compound & symmetry & system & functional & result & expt. \\
\hline
awaruite (FeNi$_{3}$) & - & - & r2SCAN meta-GGA & cell volume per atom 10.8 A^3/atom & volume 11.14 Å³/atom (diffraction) \\
RbPdF$_{4}$ (rubidium palladium fluoride) & #123 & bands: r2scan & constrained RPA (on r2SCAN's bands without spin) & Hubbard parameter U of the frontier d bands in the constrained random-phase approximation 5.8 eV; cRPA Hund's coupling J for the frontier d bands 0.32 eV; U_cRPA/W for the frontier d states 1.11; interionic electron-transfer cost normalised to the hopping-induced spread of the orbitals 1.89 & - \\
Fe$_{2}$RhSi (iron rhodium silicide) & #216 & - & r2SCAN meta-GGA & energy difference ΔE = E(AFM) − E(FM) with both states in the same structure 170.3 meV per magnetic atom; Δ(E_↑↓ − E_↑↑) per 1% increase in cell volume -4.34 meV per magnetic atom; relative volume difference between parallel and antiparallel spin alignments (parallel minus antiparallel) -1.30 %; ratio of local moment magnitudes in the ferromagnetic state to those in the antiferromagnetic state 1.00 & - \\
double perovskite barium manganese tungstate & - & - & HSE06 hybrid DFT & total magnetic moment per atom 0.00 μB per atom & - \\
titanium monosulfide (TiS) & #187 & - & r2SCAN meta-GGA & enthalpy of formation -1.65 eV/atom & TiS (P63/mmc): formation enthalpy -1.41 eV/atom (298 K) \\
UO$_{2}$(OH) & #33 & - & HSE06 hybrid DFT & calculated bandgap energy 3.72 eV & - \\
Cs$_{2}$NaGaBr$_{6}$ (cesium sodium gallium bromide) & #225 & - & r2SCAN meta-GGA & crystal density 4.23 g/cm³; energy relative to the most stable decomposition products 56 meV atom⁻¹; E$_{coh}$ 2.89 eV/atom & - \\
Na$_{2}$PbCl$_{4}$ (sodium lead chloride) & #139 & - & r2SCAN meta-GGA & calculated smallest direct band-gap energy E$_{g}$,dir 3.08 eV & - \\